Task: estimate the HSE06 result for orthorhombic Pt₃K₂Se₄ [Fmmm, orthorhombic].
Answer: volume 27.0 Å³/atom

Task: estimate the PET-MAD-S 1.6 (machine-learned potential) result for orthorhombic TiCaO₃ [Pnma, orthorhombic].
Answer: volume 11.1 Å³/atom
In the lab, TiCaO3 (Pnma) shows a volume of 11.18 Å³/atom (diffraction).

Q: What does PBEsol give for rhombohedral ZnCd₂BeTe₄ [R3m, rhombohedral] (+2% biaxial strain in the (0001) plane)?
A: The volume is 30.2 Å³/atom.

Q: What does PBEsol give for NbRhCo4 [F-43m]?
A: The volume is 12.0 Å³/atom.

Q: What does PBEsol give for TiPd7 [Fm-3m]?
A: The volume is 14.5 Å³/atom.

Task: estimate the PBEsol result for cubic Cr₄NbTi [F4̄3m, cubic].
Answer: volume 13.2 Å³/atom

Task: estimate the vdW-DF2 result for O1-NiO₂ [P3̄m1, trigonal] (+1.6% uniaxial strain along [1-100]) (remark: doubtful: it relaxed to a cell whose proportions differ from the given one's by over 8%).
Answer: volume 10.7 Å³/atom

Task: estimate the PET-OMat-S (machine-learned potential) result for hexagonal BiNiLa [P6₃/mmc, hexagonal].
Answer: volume 25.1 Å³/atom

Task: estimate the r2SCAN result for monoclinic SnGe₅S₂Te₄ [Cm, monoclinic] (+1% uniaxial strain along [100]).
Answer: volume 27.0 Å³/atom

Task: estimate the r2SCAN result for tetragonal Pd₄Zr₃As₄ [I4̄2m, tetragonal].
Answer: volume 20.3 Å³/atom

Q: What does PBEsol+D3(BJ) give for tetragonal CuKCl₂ [I4̄2d, tetragonal] (remark: doubtful: it relaxed to a cell whose proportions differ from the given one's by over 8%)?
A: The volume is 21.6 Å³/atom.

Q: What does vdW-DF give for LaRuCoB2 [I-4m2]?
A: The volume is 15.2 Å³/atom.

Q: What does PBEsol give for orthorhombic GeO₂ [Pna2₁, orthorhombic] (remark: doubtful: two programs disagree under PBEsol)?
A: The volume is 15.6 Å³/atom.
In the lab, GeO2 (P42/mnm) shows a volume of 9.20 Å³/atom (diffraction).

Q: What does CHGNet 0.3.0 (machine-learned potential) give for cubic InRh₂Ti [Fm3̄m, cubic]?
A: The volume is 15.9 Å³/atom.

Task: estimate the OFR2 result for cubic RuNbP [F4̄3m, cubic].
Answer: volume 16.3 Å³/atom

Task: estimate the PET-OMat-S (machine-learned potential) result for trigonal PtCo₂ [P3̄m1, trigonal].
Answer: volume 12.8 Å³/atom

Q: What does PET-MAD-S 1.6+D3(BJ) (machine-learned potential) give for tetragonal AlN [P4₂/mnm, tetragonal] (-2% biaxial strain in the (110) plane)?
A: The volume is 10.4 Å³/atom.
In experiments on unstrained AlN (P63mc), the volume is 10.43 Å³/atom (diffraction).

Q: What does EAM (force field) give for NiPt3Au4 [R-3m]?
A: The volume is 15.4 Å³/atom.

Q: What does HISS give for tetragonal CdBe₄Te₅ [I4̄m2, tetragonal]?
A: The volume is 24.5 Å³/atom.

Task: estimate the r2SCAN-L result for tetragonal AlBN₂ [P4̄m2, tetragonal] (at 7.5 GPa).
Answer: volume 7.9 Å³/atom

Task: estimate the vdW-DF2 result for rhombohedral SnNbHfS₆ [R3, rhombohedral].
Answer: volume 25.1 Å³/atom

Q: What does N12 give for rhombohedral ordered In₀.₈Ga₀.₂Sb₀.₆As₀.₄ [R3m, rhombohedral]?
A: The volume is 30.9 Å³/atom.

Task: estimate the r2SCAN result for MgSn2ZnTe4 [C2/m].
Answer: volume 28.6 Å³/atom

Q: What does PET-OMAD-S (machine-learned potential) give for orthorhombic ordered Cd₀.₅Hg₀.₅Se₀.₅Te₀.₅ [Pmm2, orthorhombic]?
A: The volume is 31.4 Å³/atom.